crystal	space group	case	functional	remark	result	experimental value
GeSi2O6	C2	+2.4% uniaxial strain along [001], other dimensions held	HSE06@PBE	-	calculated energy gap 6.64 eV	-
wilkmanite (Ni3Se4)	C2/m, monoclinic	(010) plane strained biaxially by +4.5%	DFT (PBE)	-	atomic volume 17.7 Å^3/atom	unstrained Ni3Se4 (C2/m): volume 16.79 Å³/atom (diffraction)
MgZn13	Fm-3c, cubic	-	RPBE	-	calculated energy gap 0.00 eV	-
o-Ni4B3	-	(010) plane strained biaxially by -0.8%	PET-OMAD-S (machine-learned potential)	-	strain energy per atom 0.908 meV per atom; average in-plane stress (σxx + σyy)/2 (tensile > 0) -2.394 GPa	-
ordered Ta0.75Nb0.25N	C2, monoclinic	-	SevenNet-0 (machine-learned potential)	-	atomic volume 11.0 Å^3/atom	-
CuLi2Sb	Fm-3m, cubic	-	MACE-MPA-0 (machine-learned potential)	without LO-TO splitting	highest optical phonon frequency at Γ 316 cm^-1	-
BeCd2ZnSe4	Pm	-	PBE+D3	-	effective mass of electrons 0.11 m_e	-
SnMoSe4	P-6m2	at 6 GPa	rev-vdW-DF2	-	cell parameter a 3.460 Å; c lattice constant 11.94 Å; ρ_calc 7.118 g/cm³; mean nearest-neighbour (NN) spacing 2.625 Å	-